Q: What does PBEsol give for Ge1 O5 Sr3 (space group P-43m)?
A: The E_form is -2.60 eV atom⁻¹.

Task: estimate the HISS result for Ge1 Mo1 Si2 Ti4 (space group Imm2) ((001) plane strained biaxially by -2.4%).
Answer: atomic volume 14.5 Å3/atom

Task: estimate the LDA result for TiMo3 (space group Fm-3m).
Answer: atomic volume 14.9 Å3/atom

Q: What does TASK give for RuAu6Al (space group P4/mmm)?
A: The electronic density of states near the Fermi level (within about 0.4 eV) is 0.468 states/eV per atom and the max. atomic spin moment ms is 1.773 μB.

Q: What does r2SCAN give for Cs1 H1 Sb1 (space group C2/m)?
A: The average electron effective mass is 0.52 m_0.

Task: estimate the HSE12 result for Ag2 Ba1 Ge1 S3 Se1 (space group P2_1) ((100) plane strained biaxially by -2%).
Answer: calculated direct band gap 1.932 eV

Q: What does r2SCAN give for Mg1 Pb1 Se2 Sn3 Te3 (space group Amm2) ((001) plane strained biaxially by +0.5%)?
A: The mean in-plane stress (negative in compression) is 0.586 GPa.

Q: What does HSE06+D3 give for Xe (space group Im-3m) (pressurized to 3 GPa)?
A: The calculated electronic band gap is 7.59 eV.
When Xe (fcc, Fm-3m) at ambient pressure is measured, the band gap is 9.3 eV.

Task: estimate the OFR2 result for Ir1 O1 Y3 (space group R-3c).
Answer: electronic density of states near the Fermi level (within about 0.2 eV) 0.848 states/eV per atom

Task: estimate the HSE06 result for Al2 As2 Ga1 In1 P2 (space group Cm).
Answer: absorption edge at α = 10 μm⁻¹ 3.176 eV, optical reflectance for 589 nm light 27.64 %, 589 nm refractive index 3.216, extinction coefficient κ (λ = 589 nm) 0.040, 193 nm refractive index 1.836 and extinction coefficient κ (λ = 193 nm) 2.906

Q: What does r²SCAN+D3(BJ) give for C12H14Ru (space group P2_12_12_1) (pressurized to 1.5 GPa)?
A: The a-axis lattice constant is 5.660 Å, the cell length b is 7.652 Å, the cell length c is 19.18 Å, the theoretical density is 2.074 g/cm³, the average nearest-neighbour interatomic distance is 1.123 Å and the distance from hydrogen to the closest atom in its first coordination shell is 1.080 Å.
When C12H14Ru (P212121) is measured, a = 5.953, b = 7.958, c = 19.791 Å (single crystal, 100 K, single-crystal X-ray diffraction, on the paper's own axes).

Q: What does r²SCAN+D3(BJ) give for n-butane (C4H10) (pressurized to 1 GPa)?
A: The atomic volume is 6.9 Å3/atom.

Q: What does PBEsol give for TiBi2ScO6 (space group R3)?
A: The atomic volume is 12.7 Å3/atom.

Q: What does HSE06 give for Al1 Pd2 Sn1 (space group P2_1/c) (uniaxial strain ε = -2.4% along [001])?
A: The electronic density of states near the Fermi level (within about 0.4 eV) is 0.217 states/eV per atom and the uniaxial tensile stress (negative in compression) is -2.640 GPa.

Task: estimate the LDA result for R-phase NiTi (space group P-3) (uniaxial strain ε = +1% along [0001]).
Answer: electronic density of states near the Fermi level (within about 0.4 eV) 1.217 states/eV per atom

Task: estimate the mBEEF result for Al3 B1 N1 P3 (space group Cm) ((010) plane strained biaxially by +1%).
Answer: median optical transition energy 5.495 eV